- (100) BiSbSe3 surface [Pnma], 11.6 Å film: r2SCAN meta-GGA (remark: doubtful: the k-points may have missed a band edge, or a crossing of bands) theoretical band gap Eg 1.20 eV
- 1T-PtSe2 [P-3m1], sheet, 2 layers: DFT (PBE) theoretical band gap Eg 0.26 eV [experimental value: PtSe2 (1T, P-3m1): optical gap = 0.75 eV (few layers, 2 layers, 300 K, spectroscopic ellipsometry)]
- TiIrO4 [I-4m2]: DFT (PBEsol) theoretical band gap Eg 0.00 eV
- InGaSb2 [Pmn21], (100) surface, 6.7 Å film: DFT (PBEsol) theoretical band gap Eg 0.53 eV [experimental value: bulk Ga0.5In0.5Sb (alloy, F-43m): band gap = 0.43 eV]
- PtPdSi [Amm2]: DFT (PBE) theoretical band gap Eg 0.00 eV
- (11-20) AlBN2 surface [P3m1], 12.8 Å film: DFT (PBE) theoretical band gap Eg 1.84 eV
- dicalcium stannate (Ca2SnO4) [Pbam]: DFT (PBE) theoretical band gap Eg 2.75 eV [experimental value: band gap = 5.05 eV]
- ordered Ga0.5Al0.5Sb [R3m]: RPBE theoretical band gap Eg 0.26 eV
- CdMnCl4 [P2/m]: HSE06 hybrid DFT theoretical band gap Eg 4.26 eV
- lutetium orthoniobate (LuNbO4) [I4_1/amd]: HSE06@PBE theoretical band gap Eg 6.05 eV
- diamond (carbon), (111) surface, 8.2 Å film, hydrogen-capped: HSE06 hybrid DFT theoretical band gap Eg 3.52 eV [experimental value: bulk C (diamond, Fd-3m): band gap = 5.45 eV]
- rock-salt LiCl [Fm-3m], (110) surface, 7.2 Å film: HSE06@PBE theoretical band gap Eg 6.39 eV [experimental value: bulk LiCl (Fm-3m): band gap = 9.5 eV (approximate, exciton absorption not clearly separated, optical absorption)]
- (100) ordered Sc0.8Al0.2N surface [C2/m], 13.5 Å film: optB86b-vdW theoretical band gap Eg 0.00 eV
- Zn2Cd2TeSe2S [P2]: DFT (PBEsol) theoretical band gap Eg 0.57 eV
- (11-20) BeTiB surface [P-6m2], 4.9 Å film: DFT (PBEsol) theoretical band gap Eg 0.00 eV
- rhombohedral Al4C3 [R-3m], (11-20) surface, 5.0 Å film: DFT-LDA theoretical band gap Eg 0.23 eV [experimental value: bulk Al4C3 (R-3m): band gap = 2.0 eV (approximate value)]